YCo2B2 (I4/mmm): theory against experiment

Volume. Calculations give 11.64 Å³/atom with r2SCAN+rVV10, 11.86 Å³/atom with PET-OMat-S (machine-learned potential), 11.14 Å³/atom with DFT (LDA), 11.75 Å³/atom with DFT (r2SCAN), 11.84 Å³/atom with the RPA on the volume (on r2SCAN's orbitals), 11.44 Å³/atom with PET-OMAD-S (machine-learned potential), 11.86 Å³/atom with DFT (PBE), 11.42 Å³/atom with DFT (PBEsol) and 11.49 Å³/atom with WC. Experiment gives 11.84 Å³/atom (diffraction).

Lattice constant c. Calculations give 9.422 Å with DFT (PBE), 9.424 Å with DFT (r2SCAN) and 9.267 Å with DFT (PBEsol). Measurements give 9.358 Å (powder, X-ray diffraction), 9.353 Å (body-centred tetragonal), 9.346 Å (body-centred tetragonal, polycrystal, XRD Rietveld refinement) and 9.342 Å (298 K).

Lattice constant a. Calculations give 3.546 Å with DFT (PBE), 3.511 Å with DFT (PBEsol) and 3.531 Å with DFT (r2SCAN). In the lab it is 3.561 Å (298 K), 3.56 Å (298 K), 3.563 Å (diffraction) and 3.562 Å (body-centred tetragonal, polycrystal, XRD Rietveld refinement).